Calculated properties

Crystal  Space group  Theory  Isotropic Eliashberg Tc [K]  experiment
tetragonal Ac₂BiPo  P4/mmm, #123  isotropic Eliashberg theory in PBEsol  0.0  -
cubic ScTc₄Zr  F4̄3m, #216  isotropic Eliashberg theory in r2SCAN  19.9  -
hexagonal BBeTa  P6̄m2, #187  isotropic Eliashberg theory in PBEsol  0.0  -
hexagonal N₃SZr₄  P6₃/mmc, #194  isotropic Eliashberg theory in r2SCAN  4.1  -
rhombohedral PtRa₂  R3̄m, #166  isotropic Eliashberg theory in PBEsol  0.0  -
hexagonal CoP₂W  P6₃/mmc, #194  isotropic Eliashberg theory in PBEsol  0.8  -
rhombohedral CaN₂Ta  R3̄m, #166  isotropic Eliashberg theory in PBEsol  11.2  -
tetragonal Ir₂Si₂Y  I4/mmm, #139  isotropic Eliashberg theory in PBEsol  0.0  Ir2Si2Y (P4/nmm): superconducting temperature = 2.52 K (by heat capacity, on a polycrystal)